| formula | space group | system | lab value | functional | volume [Å^3/atom] |
|---|---|---|---|---|---|
| BaCaBi2O4I2 | Amm2 | - | - | MACE-MPA-0 (machine-learned potential) | 24 |
| MnPtNi2 | P4/mmm | - | - | DFT-PBEsol | 12 |
| ZnAl2TiO6 | R3, no. 146 | - | - | DFT-PBEsol | 9 |
| HgCdC4N4S4 | I-4, no. 82 | - | - | DFT-PBEsol | 21 |
| ZrPdZn2 | Imm2 | - | - | hybrid DFT (HSE06) | 16 |
| BaSrPtGe | R3m, no. 160 | - | - | DFT (r2SCAN) | 36 |
| hexagonal-diamond Ge | P63/mmc | +1% uniaxial strain along [1-100] | unstrained Ge (Fd-3m): volume = 22.63 Å³/atom (298 K, diffraction) | GFN1-xTB (tight binding) | 24 |
| PrCo2B2 | I4/mmm, no. 139 | - | - | PBEsol+U | 13 |
| Cd7S4Te2Se | Imm2 | - | - | hybrid DFT (HSE06) | 29 |
| cotunnite-type MgH2 | - | - | MgH2 (P42/mnm): volume = 10.27 Å³/atom (diffraction) | PET-OMAD-S (machine-learned potential) | 8 |
| LaPdAgGa2 | I-4m2, no. 119 | - | - | DFT (r2SCAN) | 20 |
| Rb2SiF2Cl4 | C2/m, no. 12 | - | - | r2SCAN+SOC | 25 |
| ZrPd3 | Pm-3m, no. 221 | - | ZrPd3 (P63/mmc): volume = 15.74 Å³/atom (diffraction) | hybrid DFT (HSE06) | 16 |
| Ir4GeSi | P4/mmm, no. 123 | - | - | hybrid DFT (HSE06) | 15 |
| SnPb2S2I2 | C2/m | - | - | SCAN+rVV10 | 33 |
| Ta6GaSb | Pm-3 | - | - | PET-OMat-S (machine-learned potential) | 18 |
| hexagonal InGaO3 | - | - | volume = 11.42 Å³/atom (diffraction) | optPBE-vdW | 12 |
| SiC2N4 | Pn-3m | - | - | r2SCAN+SOC | 21 |
| MgHgZn2Se4 | P-4m2, no. 115 | - | - | WC | 25 |
| TiAg3Se4 | P-43m, no. 215 | - | - | mBEEF | 30 |
| Hf2InN | R3m, no. 160 | - | - | DFT-PBEsol | 16 |
| HfZrB4 | P6/mmm, no. 191 | - | - | DFT-PBEsol | 10 |
| AgZnPO4 | I-4, no. 82 | - | AgZnPO4 (P21/c): volume = 14.08 Å³/atom (296 K, diffraction) | DFT-PBEsol | 13 |
| Sc2CS | R3m | +1% biaxial strain in the (0001) plane | - | DFT (r2SCAN) | 16 |